Compound  Symmetry  System  Theory  Remark  Volume [Å³ per atom]  expt.
2H-NbSe2  -  -  vdW-DF3-opt2  doubtful: a label or description may not fit the structure that was computed  22  volume 21.44 Å³/atom (diffraction)
tetragonal Ba2Au3Se2Te2  I4/mmm  -  r2SCAN  -  33  -
Cu2STe  I-42d  -  PBEsol  -  20  -
Pb6CdSTe6  R3m  -  PBEsol  -  31  -
C4H3BrN2  P21/c  at 2 GPa  r²SCAN+D4  -  11  C4H3BrN2 (P21/c) at ambient pressure: volume 12.61 Å³/atom (193 K, diffraction)
rhombohedral Rb2K2SnBi2  R-3m  -  r2SCAN  -  51  -
Pb3Be4S3Te4  R3m  -  r2SCAN  -  27  -
MgLa2Li3Al4  P-4m2  -  r2SCAN  -  22  -
orthorhombic Co2Cu3Al4  Pmmm  -  EAM (force field)  -  16  -
rhombohedral Al4C3  R-3m  -  PBEsol  -  11  volume 11.42 Å³/atom (diffraction)
tetragonal Pb5S2SeTe2  I4mm  (110)-plane biaxial strain: +0.8%  MACE-MPA-0 (machine-learned potential)  -  32  -
MgHg4S4Se  Imm2  -  PET-MAD-S 1.6 (machine-learned potential)  -  26  -
Cs2AgCuBr6  I4/mmm  -  r2SCAN  -  32  -
hexagonal LaZnGe  P6_3/mmc  -  WC  -  22  -
tetragonal LaAgIn5  P4/mmm  (001)-plane biaxial strain: -0.75%  r2SCAN  -  26  -
trigonal ordered HgS0.5Se0.5  P3m1  -  PET-MAD-S 1.6 (machine-learned potential)  -  28  -
tetragonal GeS2  I-42d  (100)-plane biaxial strain: +2%  r2SCAN  -  25  unstrained GeS2 (I-42d): volume 22.88 Å³/atom (diffraction)
Zn3PdGa2Al3  P-62m  -  PBEsol  -  16  -
rhombohedral HfTi3CrC5  R3m  -  vdW-DF-C09  -  10  -
L10 VRh  -  at 6 GPa  SCAN  -  13  VRh (P4/mmm) at ambient pressure: volume 13.58 Å³/atom (diffraction)
Mg2GeO4  Fd-3m  -  MACE-MPA-0+D3(BJ) (machine-learned potential)  -  10  volume 10.01 Å³/atom (diffraction)
Li3PSe4  Pmn21  -  PBEsol  -  23  -
rhombohedral ZrMoCN  R3m  -  PET-MAD-S 1.6 (machine-learned potential)  -  11  -
tetragonal Fr2NiH4  I4/mmm  -  r²SCAN+rVV10  -  23  -
orthorhombic Rb2Pt3S4  Fmmm  (001)-plane biaxial strain: -1%  MACE-MPA-0 (machine-learned potential)  doubtful: it relaxed to a cell whose proportions differ from the given one's by over 8%  26  unstrained Rb2Pt3S4 (Fmmm): volume 25.59 Å³/atom (diffraction)
tetragonal Zn2VSe4  I-4  -  r2SCAN  -  24  -
Mg4LaGa3  P4/mmm  -  PBEsol  -  22  -
Ta2NiAs  P21/m  -  PBEsol  -  15  -
monoclinic C6Br6  P2_1/c  (100)-plane biaxial strain: -0.75%  HSE06+D3  -  23  -
In4P2BiSb  Pmm2  -0.5% uniaxial strain along [100]  PBEsol  -  30  -
orthorhombic Mg3PbSe2Te2  Fmm2  -  r2SCAN  -  32  -
Ag  -  (111)-plane biaxial strain: -0.75%  EAM (force field)  -  17  unstrained Ag (Fm-3m): volume 16.87 Å³/atom (diffraction)